Computed values

We ran HSE on Ga2AlLi3O6 [P-31m] and found that its formation enthalpy is -2.2 eV atom⁻¹.

We ran r²SCAN on In4GaAs5 [Cm] and found that its formation enthalpy is -0.4 eV atom⁻¹.

We ran DFT-LDA on CdZn3S2Se2 [R3m] and found that its formation enthalpy is -0.7 eV atom⁻¹.

When BiPTe2S [P2/m] is calculated with rVV10, the formation enthalpy is -0.1 eV atom⁻¹.

When Cd3GeN [Pm-3m] is calculated with TM, the formation enthalpy is 0.5 eV atom⁻¹.

We ran r²SCAN+SOC on stannite-type SnHgCu2Te4 and found that its formation enthalpy is -0.2 eV atom⁻¹.

We ran r²SCAN on SbInO3 [Pna21] and found that its formation enthalpy is -1.5 eV atom⁻¹.

We ran r²SCAN on HgCa2O2Cl2 [C2/m] and found that its formation enthalpy is -2.3 eV atom⁻¹.

When Sn2ZrS3Se3 [P3m1] is calculated with rVV10, the formation enthalpy is -0.8 eV atom⁻¹.

When TiW2Nb2C5 [P3m1] is calculated with r²SCAN, the formation enthalpy is -0.2 eV atom⁻¹.

When SnInCu [F-43m] is calculated with r²SCAN+D3(BJ) (remark: doubtful: it includes the strain energy of another functional's geometry), the formation enthalpy is 0.0 eV atom⁻¹.

When TiZrGe2Te2 [P4mm] is calculated with rMS-RPBEl, the formation enthalpy is -0.7 eV atom⁻¹.

We ran r²SCAN on HfY3O [Pm-3m] and found that its formation enthalpy is -1.1 eV atom⁻¹.

We ran DFT-LDA on Nb4GaSiN2 [P-6m2] (remark: doubtful: it includes the strain energy of another functional's geometry) and found that its formation enthalpy is -0.9 eV atom⁻¹.

We ran PET-MAD-S 1.6 (machine-learned potential) on NaRb2AsF6 [Fm-3m] and found that its formation enthalpy is -2.7 eV atom⁻¹.

When KLiSO4 [I-4] is calculated with DFT-LDA (remark: doubtful: it includes the strain energy of another functional's geometry), the formation enthalpy is -2.2 eV atom⁻¹.

When Al5N2AsSb2 [R3m] is calculated with r²SCAN, the formation enthalpy is -0.3 eV atom⁻¹.

When AgY3Mg2 [P4/mmm] is calculated with r²SCAN, the formation enthalpy is -0.2 eV atom⁻¹.

When Mo2Y5LaO12 [P1] is calculated with HSE, the formation enthalpy is -3.2 eV atom⁻¹.

When Pd2LaCaAs2 [P-3m1] is calculated with r²SCAN+D3(BJ), the formation enthalpy is -1.3 eV atom⁻¹.

When Mg2NaRbSb2 [P4mm] is calculated with r²SCAN, the formation enthalpy is -0.7 eV atom⁻¹.

When Mo4SiCN2 [Pmm2] is calculated with rev-vdW-DF2 (remark: doubtful: it includes the strain energy of another functional's geometry), the formation enthalpy is -0.2 eV atom⁻¹.

When PbTa2O6 [P4/mmm] is calculated with GGA-PBEsol, the formation enthalpy is -2.6 eV atom⁻¹.

When AlPt2Mg [P4/mmm] is calculated with HSE (remark: doubtful: it includes the strain energy of another functional's geometry), the formation enthalpy is -1.1 eV atom⁻¹.

We ran TPSS on CaH2 [Fm-3m] and found that its formation enthalpy is -0.6 eV atom⁻¹. Experiment gives CaH2 (Pnma) a formation enthalpy of -186.2 kJ/mol (298 K).

When 6R-PbI2 [R-3m] is calculated with DFT-LDA, the formation enthalpy is -1.0 eV atom⁻¹. When PbI2 (P-3m1) is measured, the formation enthalpy is -175.5 kJ/mol (standard enthalpy quoted from a thermochemical table).

When ZrTiGe [I4/mmm] is calculated with MS-PBEl, the formation enthalpy is -0.8 eV atom⁻¹.

When Al4Se3STe2 [C2] is calculated with r²SCAN, the formation enthalpy is -0.7 eV atom⁻¹.

We ran r²SCAN+D3(BJ)-ATM on MgB2SiN4 [I-42m] and found that its formation enthalpy is -0.9 eV atom⁻¹.

We ran SCAN+rVV10 on Pt2PbSrBa2O6 [Cm] (remark: doubtful: it includes the strain energy of another functional's geometry) and found that its formation enthalpy is -2.0 eV atom⁻¹.

When Rb2CsIrCl6 [I4/m] is calculated with r²SCAN, the formation enthalpy is -1.6 eV atom⁻¹.

We ran HSE on GaLaTeSe [Pmc21] and found that its formation enthalpy is -1.4 eV atom⁻¹.